Calculated properties

Cd3SiO (space group Pm-3m, cubic) by DFT (PBE) (remark: without LO-TO splitting) -> top optical phonon 315 cm-1
RhAl3 (space group Pm-3m) by PET-OMat-S (machine-learned potential) (remark: without LO-TO splitting) -> top optical phonon 353 cm-1
Mg2BiCl (space group R3m, rhombohedral) by DFT (PBE) (remark: without LO-TO splitting) -> top optical phonon 244 cm-1
B1 AgCl, +1.6% equibiaxial strain in (111) by r2SCAN meta-GGA (remark: without LO-TO splitting) -> top optical phonon 122 cm-1; vs observed: unstrained AgCl (Fm-3m): highest zone-centre phonon 119 cm⁻¹ (25 K, far-infrared reflection)
SrGeO3 (space group R32, rhombohedral), at 20 gigapascals by rigid-ion Morse (force field) (remark: without LO-TO splitting) -> top optical phonon 944 cm-1
SnSi6Ge7 (space group R3m, rhombohedral) by PET-MAD-S 1.6 (machine-learned potential) (remark: without LO-TO splitting) -> top optical phonon 408 cm-1
1H-CaAlSi, +1% equibiaxial strain in (0001) by MACE-MPA-0 (machine-learned potential) (remark: without LO-TO splitting) -> top optical phonon 411 cm-1
KSrCO3F (space group P-6m2, hexagonal), +4.5% [0001] uniaxial strain, lateral dimensions fixed by DFT (PBEsol) (remark: without LO-TO splitting) -> top optical phonon 1426 cm-1
Ag2Ga2SSe3 (space group P3m1, trigonal), with the lattice vectors of In2Ga2SSe3 by PBE+D3(BJ) (remark: without LO-TO splitting) -> top optical phonon 276 cm-1
HfSnO4 (space group P-4m2, tetragonal) by DFT (PBE) (remark: without LO-TO splitting) -> top optical phonon 669 cm-1
MgSiO3 (space group R32, rhombohedral) by MACE-MPA-0+D3(BJ) (machine-learned potential) (remark: without LO-TO splitting) -> top optical phonon 827 cm-1; vs observed: MgSiO3 (R-3): highest zone-centre phonon 802 cm⁻¹ (powder, 293 K, Raman spectroscopy)
Ga4TeSe3 (space group P3m1, trigonal), -0.5% axial strain in the [0001] direction by PBE+D3(BJ) (remark: without LO-TO splitting) -> top optical phonon 296 cm-1
MoS2, two-dimensional structure by non-SCC DFTB+LJ (tight binding) (remark: without LO-TO splitting) -> top optical phonon 727 cm-1
Sr2TiPbO6 (space group Fm-3m, cubic), with the lattice vectors of Ba2TiPbO6 by DFT (PBEsol) (remark: without LO-TO splitting) -> top optical phonon 727 cm-1
GeGaSbS4 (space group I-4m2, tetragonal) by PET-OMAD-S (machine-learned potential) (remark: without LO-TO splitting) -> top optical phonon 243 cm-1
ZrTaSi2 (space group Pmc2_1, orthorhombic) by PET-OMAD-S (machine-learned potential) (remark: without LO-TO splitting) -> top optical phonon 430 cm-1
FeSi-type CoSi, +1% equibiaxial strain in (001) by DFT (PBEsol) (remark: without LO-TO splitting) -> top optical phonon 436 cm-1; vs observed: unstrained CoSi (B20 cubic, P213): highest zone-centre phonon 423.4 cm⁻¹ (single crystal, 40 K, inelastic neutron scattering)
romarchite (SnO), -2.25% equibiaxial strain in (001), other strain components zero by DFT-LDA (remark: without LO-TO splitting) -> top optical phonon 513 cm-1
HfZrMo4 (space group F-43m, cubic), at 15 gigapascals by MACE-MPA-0 (machine-learned potential) (remark: without LO-TO splitting) -> top optical phonon 294 cm-1
rutile (TiO2), +1.5% equibiaxial strain in (001), other strain components zero by r2SCAN meta-GGA (remark: without LO-TO splitting) -> top optical phonon 774 cm-1; vs observed: unstrained TiO2 (rutile, P42/mnm): highest zone-centre phonon 826 cm⁻¹ (B2g, highest Raman-active mode)
Mg4S2SeTe (space group P3m1, trigonal) by MACE-MPA-0 (machine-learned potential) (remark: without LO-TO splitting) -> top optical phonon 364 cm-1
Zn5Pb (space group R32) by PET-OMAD-S (machine-learned potential) (remark: without LO-TO splitting) -> top optical phonon 186 cm-1
GeSi7 (space group P-43m, cubic), -1.5% equibiaxial strain in (001) by Tersoff (force field) (remark: without LO-TO splitting) -> top optical phonon 540 cm-1
Ni4MnGe3 (space group I4/mmm, tetragonal) by SevenNet-0 (machine-learned potential) (remark: without LO-TO splitting) -> top optical phonon 252 cm-1